DFT results

- AlMoPt$_{2}$ (No. 25): PBEsol volume per atom 14.7 Å³ per atom
- La$_{2}$RuInO$_{6}$ (No. 225): SevenNet-l3i5 (machine-learned potential) volume per atom 13.7 Å³ per atom
- ordered Ba$_{0.5}$Sr$_{0.5}$Hf$_{0.5}$Ti$_{0.5}$O$_{3}$ (No. 47), uniaxial strain ε = -1% along [001]: PBEsol volume per atom 13.1 Å³ per atom
- TiPt (No. 166): PET-OMAD-S (machine-learned potential) volume per atom 15.2 Å³ per atom; vs experiment: TiPt (Pm-3m): volume 16.26 Å³/atom (diffraction)
- Li$_{3}$Cu$_{3}$PAs (No. 156), uniaxial strain ε = -1% along [1$\bar{1}$00]: PBEsol volume per atom 13.3 Å³ per atom
- TiO$_{2}$ (No. 152), -1% equibiaxial strain in (0001): Buckingham (force field) volume per atom 21.3 Å³ per atom; vs experiment: unstrained TiO2 (P42/mnm): volume 10.38 Å³/atom (diffraction)
- NiTe (No. 166): LDA volume per atom 18.9 Å³ per atom; vs experiment: NiTe (P63/mmc): volume 18.15 Å³/atom (diffraction)
- A15 Mo$_{3}$Si (No. 223), -1% equibiaxial strain in (110): PBE volume per atom 14.6 Å³ per atom; vs experiment: unstrained Mo3Si (Pm-3n): volume 14.61 Å³/atom (diffraction)
- ordered SrW$_{0.5}$Mo$_{0.5}$O$_{3}$ (No. 225): SevenNet-l3i5 (machine-learned potential) volume per atom 13.8 Å³ per atom
- CsAuCuCl$_{3}$ (No. 40): WC volume per atom 26.0 Å³ per atom
- rock-salt NaBr (Fm-3m): r2SCAN volume per atom 26.4 Å³ per atom; vs experiment: volume 26.64 Å³/atom (diffraction)
- InNaO (No. 123): LDA volume per atom 15.8 Å³ per atom
- CuCd$_{4}$As$_{3}$ (No. 187), under an applied pressure of 1.5 GPa: PBEsol volume per atom 20.6 Å³ per atom
- GeC3O8 (C2): MACE-MPA-0 (machine-learned potential) volume per atom 9.4 Å³ per atom
- Sr$_{2}$CaO$_{3}$ (No. 164), -2.4% equibiaxial strain in (0001): rigid-ion Morse (force field) volume per atom 15.4 Å³ per atom
- ordered Hf$_{0.5}$Zr$_{0.5}$NbW (No. 51): PET-OMAD-S (machine-learned potential) volume per atom 18.7 Å³ per atom
- CdHg$_{6}$Se$_{3}$Te$_{4}$ (No. 160): Stillinger-Weber (force field) volume per atom 31.3 Å³ per atom
- MoFe2Al (I4/mmm), +2.25% biaxial strain in the (001) plane: MACE-MPA-0 (machine-learned potential) volume per atom 12.8 Å³ per atom
- GeSc$_{2}$Sb$_{2}$Te$_{7}$ (No. 156): rVV10 volume per atom 31.6 Å³ per atom
- ordered Sn$_{0.25}$Si$_{0.25}$Ge$_{0.5}$ (No. 160): PBEsol volume per atom 24.8 Å³ per atom
- 4H-SiC (P63mc), at 6 GPa: PBEsol volume per atom 10.1 Å³ per atom; vs experiment: SiC (R3m) at ambient pressure: volume 10.35 Å³/atom (diffraction)
- cubic diamond (C): PBEsol+D3(BJ) volume per atom 5.6 Å³ per atom; vs experiment: volume 5.67 Å³/atom (293 K, diffraction)
- Li$_{3}$Sb (No. 225), +1.2% equibiaxial strain in (111): PBEsol volume per atom 17.6 Å³ per atom; vs experiment: unstrained Li3Sb (Fm-3m): volume 17.75 Å³/atom (diffraction)
- ordered SnS$_{1.5}$Te$_{0.5}$ (No. 46): PBE volume per atom 26.9 Å³ per atom
- BaPbTi$_{2}$O$_{6}$ (No. 38), +0.75% equibiaxial strain in (001): PET-OMAD-S+D3(BJ) (machine-learned potential) volume per atom 12.3 Å³ per atom
- Ag$_{3}$In$_{3}$SnSb (No. 6): PET-MAD-S 1.6 (machine-learned potential) volume per atom 23.8 Å³ per atom
- ZnSn$_{4}$S$_{5}$ (No. 139): PBE volume per atom 25.2 Å³ per atom
- ferroelectric LiNbO$_{3}$, +1.2% equibiaxial strain in (11$\bar{2}$0): PET-MAD-S 1.6 (machine-learned potential) volume per atom 10.7 Å³ per atom; vs experiment: unstrained LiNbO3 (R3c): volume 10.62 Å³/atom (diffraction)
- RbOs$_{2}$Se$_{6}$ (No. 227): PBE volume per atom 28.6 Å³ per atom
- Ru3Ni (Pmmm), at 7.5 GPa: PBEsol volume per atom 12.4 Å³ per atom
- Ti$_{5}$Nb$_{2}$N$_{7}$ (No. 12), C2/m configuration, 38% heteroatomic pairs: LDA volume per atom 9.5 Å³ per atom
- C14 ScFe$_{2}$, +2% equibiaxial strain in (0001): PET-OMat-S (machine-learned potential) volume per atom 14.5 Å³ per atom; vs experiment: unstrained ScFe2 (Fd-3m): volume 14.53 Å³/atom (diffraction)